Computed values

MACE-MPA-0 (machine-learned potential) run on ScZrP2 (R-3m, No. 166) finished: volume = 18.3 Å³ per atom
PET-MAD-S 1.6 (machine-learned potential) run on Sn6Pb2O (P-3m1, No. 164) (remark: without LO-TO splitting) finished: highest zone-center phonon = 110 cm⁻¹
DFT-PBEsol run on HfRh5 (Cmmm, No. 65) finished: volume = 14.4 Å³ per atom
DFT-PBEsol run on ordered LiTaSe0.5Te1.5 (P3m1, No. 156) finished: electron effective mass = 0.41 electron masses
DFT-PBEsol run on Zr4CrMn3 (P4/mmm, No. 123) (remark: doubtful) finished: volume = 15.9 Å³ per atom
PET-OMAD-S (machine-learned potential) run on SrPb2SnTe3S (Pm, No. 6), [100] axis strained uniaxially by +2% finished: volume = 32.3 Å³ per atom
DFT-r2SCAN run on Zn2Cd2S2SeTe (Amm2) finished: hole mass (harmonic mean over directions) = 0.301 m_e
DFT-r2SCAN run on BaCuZn3 (Pm-3m, No. 221), in the unit cell of BaPtZn3 finished: Poisson's ratio (Hill average) = 0.252, longitudinal speed of sound in a polycrystal = 3.406 km/s, transverse speed of sound in a polycrystal = 1.961 km/s, elastic Debye temperature = 226.7 K
DFT-r2SCAN run on GaCoF6 (R-3, No. 148), [0001] axis strained uniaxially by +1.5% finished: spin polarisation near the Fermi level = -100 %, largest spin moment on one atom = 3.246 μB, energy relative to the unstrained cell = 0.794 meV/atom, uniaxial stress, positive in tension = 1.475 GPa
DFT-PBEsol run on Ru4Rh3 (I4/mmm, No. 139), in the unit cell of Ru4Pt3 finished: density of states within about 0.2 eV of the Fermi level = 1.138 states/eV per atom
CAM-B3LYP run on Cs2RbBiF6 (Fm-3m, No. 225) finished: computed smallest direct gap = 9.240 eV
MEAM (force field) run on CrCo5 (P4/mmm) finished: elastic constant C44 = 76.49 GPa, Poisson's ratio (Hill average) = 0.337, longitudinal speed of sound in a polycrystal = 5.810 km/s, transverse speed of sound in a polycrystal = 2.881 km/s, elastic Debye temperature = 430.9 K
DFT-PBEsol run on MnMoIr6 (P-6m2, No. 187), spiral order, spins rotating in 120° steps finished: mean distance to the nearest neighbour = 2.674 Å
EAM (force field) run on Ni2Cu3Au3 (P2/m) finished: lowest optical phonon at the zone centre (negative if imaginary) = 41.21 cm⁻¹
r2SCAN+SOC run on Ta2TiMoSi4 (Pmm2, No. 25), [010] axis strained uniaxially by -1% finished: density of states within about 0.2 eV of the Fermi level = 0.420 states/eV per atom, energy relative to the unstrained cell = 0.934 meV/atom, uniaxial stress, positive in tension = -1.905 GPa
DFT (LDA) run on Ag2CoGeSe4 (Pmn21, No. 31), spiral order, spins rotating in 90° steps (remark: doubtful: this method may have relaxed the cell to another structure than the given one) finished: magnetic moment = 0.00 μB per atom
MACE-MPA-0 (machine-learned potential) run on RhNiAl2 (Fm-3m) (remark: without LO-TO splitting) finished: highest zone-center phonon = 312 cm⁻¹
PET-OMat-S (machine-learned potential) run on Na2LiPSe4 (I-4, No. 82) finished: lowest optical phonon at the zone centre (negative if imaginary) = 39.97 cm⁻¹
DFT-HSE06 run on V6CrRu (Cmmm, No. 65) (remark: doubtful: it includes the strain energy of another functional's geometry) finished: formation energy = -0.13 eV per atom
PBEsol+DMFT run on Sc4RhCu2Pb (R-3m) finished: largest lasting moment of a d shell in the paramagnet = 0.000 μB, largest instantaneous moment of a d shell = 1.196 μB, mass enhancement of the quasiparticles = 1.006
DFT (LDA) run on TiCoIrAl (P4222, No. 93), in the unit cell of TiCoNiAl finished: magnetic moment = 0.00 μB per atom
SevenNet-0 (machine-learned potential) run on tetragonal strontium stannate (I4/mcm, No. 140), under biaxial strain of -1.5% in the (001) plane finished: volume = 13.5 Å³ per atom; vs experiment: unstrained SrSnO3 (Pnma): volume 13.13 Å³/atom (diffraction)
DFT-PBEsol run on ordered Mg0.25Cd0.5Hg0.25S (I-42m, No. 121), [100] axis strained uniaxially by -0.8% finished: onset of strong absorption (10 per μm) = 2.617 eV, reflectance at 589 nm = 22.34 %, refractive index at 589 nm = 2.759, extinction coefficient at 589 nm = 0.284, refractive index at 193 nm = 2.122, extinction coefficient at 193 nm = 1.521
DFT-PBEsol run on LiRuPb2O6 (I4/m) finished: reflectance at 589 nm = 44.82 %, refractive index at 589 nm = 1.839, extinction coefficient at 589 nm = 2.296, refractive index at 193 nm = 2.360, extinction coefficient at 193 nm = 1.768